Q: What does PBEsol give for gray tin (Sn) (+1.5% biaxial strain in the (001) plane)?
A: The volume is 35.5 Å³/atom.
In the lab, unstrained Sn (Fd-3m) shows a volume of 34.19 Å³/atom (diffraction).

Q: What does PBE give for tetragonal RhCu2 (I4/mmm, tetragonal)?
A: The density of states within about 0.2 eV of the Fermi level is 1.045 states/eV per atom, the mean Fermi velocity is 3.213 10⁵ m/s and the spin polarisation near the Fermi level is -11.48 %.

Task: estimate the SevenNet-0 (machine-learned potential) result for monoclinic PdNi3Ge4 (Pm, monoclinic) (+1% uniaxial strain along [010]).
Answer: volume 14.4 Å³/atom

Q: What does PBE give for tetragonal NaAuS2 (I41/amd, tetragonal) (remark: doubtful: it includes the strain energy of another functional's geometry)?
A: The energy of formation is -0.36 eV/atom.

Task: estimate the LDA result for trigonal Sn4TaGe3 (P3m1, trigonal).
Answer: volume 28.6 Å³/atom

Q: What does PBE give for trigonal Cu2InScO4 (P-3m1, trigonal)?
A: The bulk modulus is 128 GPa.

Task: estimate the vdW-DF result for cubic CaF2 (Fm-3m, cubic).
Answer: energy of formation -4.43 eV/atom
In the lab, it shows a formation enthalpy of -1220 kJ/mol, or -4.215 eV/atom (298 K).

Q: What does PBE give for TaNb5C2N4 (C2/m) (+0.8% biaxial strain in the (010) plane)?
A: The volume is 11.1 Å³/atom.

Task: estimate the PBE result for trigonal Sn2GeSeTe2 (P-3m1, trigonal).
Answer: volume 29.0 Å³/atom

Q: What does PBE give for orthorhombic PbZrO3 (Amm2, orthorhombic) (-2.4% biaxial strain in the (001) plane)?
A: The longest distance from Zr to its first shell of neighbours is 2.258 Å and the strain normal to the (001) plane is 2.328 %.

Task: estimate the r2SCAN result for tetragonal BaNiS2 (P4/nmm, tetragonal).
Answer: density of states within about 0.2 eV of the Fermi level 0.396 states/eV per atom

Q: What does r2SCAN give for rhombohedral ScAl2InO6 (R3, rhombohedral)?
A: The energy of formation is -3.07 eV/atom.